orthorhombic Mo1 P1 (Pnma) by DFT (r2SCAN) → bulk elastic modulus 202 GPa; vs observed: Mo1 P1 (WC-type hexagonal, P-6m2): bulk modulus 213 GPa (powder, 300 K, high-pressure synchrotron XRD)
hexagonal Au2 Hg1 Sc1 Si2 (P-6m2) by M06-SX → DOS within ~0.2 eV of EF 0.225 states/eV per atom
Sc3S2 (R-3m), +1.2% uniaxial strain along [0001] by SCAN+rVV10 → DOS within ~0.2 eV of EF 0.845 states/eV per atom
MgInAlSe4 (I-4) by PET-OMAD-S (machine-learned potential) → ΔHf -0.83 eV/atom
Ta2W4Ti (R-3m) by hybrid DFT (HSE06) (remark: without LO-TO splitting) → highest phonon wavenumber at q = 0 (without LO–TO splitting) 280 cm^-1
cubic Mg2 Si1 (Fm-3m), +1.5% shear strain between [001] and [110] by PBEsol on HSE06 bands+SOC → electron mobility averaged over all directions at 300 K 525.4 cm2/V·s, μp at 300 K (isotropic average) 200.3 cm2/V·s; vs observed: unstrained Mg2 Si1 (Fm-3m): electron mobility 405 cm²/(V s) (300 K); unstrained Mg2 Si1 (antifluorite, Fm-3m): hole mobility 70 cm²/(V s) (298 K)
tetragonal In1 N3 Sc2 (I4/mmm), +2.25% biaxial strain in the (001) plane, other dimensions held by DFT (LDA) → calculated VBM–CBM gap 0.45 eV
ScIn2AlN4 (Cmmm) by SevenNet-0 (machine-learned potential) → ΔHf -0.54 eV/atom